formula  space group  system  functional  remark  ionization potential [eV]  expt.
(110)-oriented orthorhombic disilicon dinitride oxide surface  Cmc21  18.9-Å-thick slab  r2SCAN  -  6.94  -
InGaAlP3  P3m1  (11-20) surface, 6.0 Å film  WC  -  5.51  -
(110)-oriented zinc blende tin monocarbide surface  -  H-terminated 7.1 Å slab  WC  -  4.51  -
(001)-oriented orthorhombic barium disulfide surface  Cmcm  9.0-Å-thick slab  PBE+D3(BJ)  -  3.39  -
GeSiN2O  Cc  (010) surface, 8.5 Å film  PBEsol  -  6.61  -
zinc-blende CdSe  F-43m  (110) surface, 17.2 Å film  PBE0@PBE  -  6.60  CdSe (wurtzite, P63mc): ionisation energy 6.62 eV ((110) face, photothreshold)
monoclinic ordered Sn0.5Ge0.5Sb2Se4  Cm  nanosheet, 1 layer thick  PBE+D3(BJ)  doubtful  4.80  -
(110)-oriented cubic indium mononitride surface  -  16.1-Å-thick slab  TPSS  -  5.04  -
CaH2O2  -  sheet  PBE  -  4.90  -
beta-Ge3N4  P63/m  (0001) surface, 6.2 Å film  PBE  -  6.21  -
(11-20)-oriented trigonal ordered Ga0.5Al0.5P0.5Sb0.5 surface  P3m1  4.1-Å-thick slab  HSE06  -  5.89  -
(101)-oriented tetragonal bismuth oxyselenide surface  I4/mmm  11.0-Å-thick slab  PBE  -  4.52  Bi2O2Se (I4/mmm): ionisation energy 5.1 eV (n-type, valence band level)
(100)-oriented tetragonal strontium hafnium oxide surface  -  5.7-Å-thick slab  vdW-DF-C09  -  5.10  -
(001)-oriented rutile hafnium(IV) oxide surface  P42/mnm  19.4-Å-thick slab  HSE06@PBE  -  6.91  -
beta-PbO  Pbcm  sheet, 1 layer  PBE+D3(BJ)  -  4.72  -
ordered Hf0.75Zr0.25Se1.25S0.75  -  nanosheet  r2SCAN  -  6.11  -
(110)-oriented orthorhombic ordered HgSe0.5Te0.5 surface  Pmc21  3.9-Å-thick slab  r2SCAN+rVV10  -  5.29  -
(11-20)-oriented rhombohedral ordered Ga0.25Al0.75Sb surface  R3m  4.4-Å-thick slab  PBE  -  5.05  -
(100)-oriented rutile titanium(IV) oxide surface  P42/mnm  11.5-Å-thick slab  revPBE  -  7.47  TiO2 (P42/mnm): ionisation energy 8.2 eV ((110) face)
Hf2ZrSSe5  Cm  sheet, 1 layer  LDA  doubtful  5.86  -
rhombohedral moly disulfide  -  nanosheet, 1 layer thick  r2SCAN+rVV10  -  6.14  MoS2 (2H monolayer, P63/mmc): ionisation energy 6.02 eV (monolayer, UPS)
(001)-oriented scheelite zirconium orthogermanate surface  -  7.9-Å-thick slab  PBEsol  -  7.56  -
monoclinic Sb2GaP2As  Cm  nanosheet, 1 layer thick  r2SCAN+rVV10  doubtful  4.35  -
VOBr  Pmmn  sheet, 2 layers  r2SCAN+rVV10  -  5.41  -
(010)-oriented orthorhombic ordered In0.5Ga0.5N surface  Pmc21  5.9-Å-thick slab  HSE06@PBE  -  6.00  -
orthorhombic SrMgO2 (strontium magnesium oxide)  Pnma  (001) surface plane, 5.7-Å-thick slab  r2SCAN  -  5.43  -
trigonal ordered In0.5Ga0.5S  P3m1  nanosheet, 1 layer thick  PBE+D3(BJ)  doubtful  6.20  -
(110)-oriented tetragonal ordered Mg0.5Zn0.5O surface  P4/mmm  8.4-Å-thick slab  HSE06@PBE  -  5.79  -
monoclinic ordered Hf0.25Zr0.5Ti0.25Se2  P2/m  nanosheet, 1 layer thick  r2SCAN+rVV10  -  5.79  -
In3Ga3Se4Te2  Cm  sheet, 2 layers  PBE+D3(BJ)  doubtful  5.24  -
(11-20)-oriented rhombohedral ordered In0.4Ga0.2Al0.4As surface  R3m  8.3-Å-thick slab  PBEsol  -  5.14  -
(11-20)-oriented rhombohedral ordered GeS0.5Te0.5 surface  R3m  10.0-Å-thick slab  PBEsol  -  4.71  -